Calculations on WMo in No. 74 (uniaxially strained by +2.4% along [010]) with EAM (force field) yield a strain energy per atom of 9.993 meV/atom and a uniaxial stress (+ tensile, − compressive) of 8.455 GPa. Calculations on RbNaO in No. 129 (at 1.5 GPa) with GGA-PBEsol yield a volumetric strain of -7.200 %. When HgTe (zinc blende, F-43m) is measured, the highest zone-centre phonon is 116 cm⁻¹ (film, 1.5 K, resonant Raman scattering). Calculations on HgTe in F-43m (+2.4% uniaxial strain along [001], other dimensions held) with GGA-PBEsol (remark: without LO-TO splitting) yield a highest-frequency Γ mode without LO–TO splitting of 105 cm-1. With WC, we obtain for ThCr2Si2-type CeNi2As2 a calculated band gap Eg of 0.0 eV.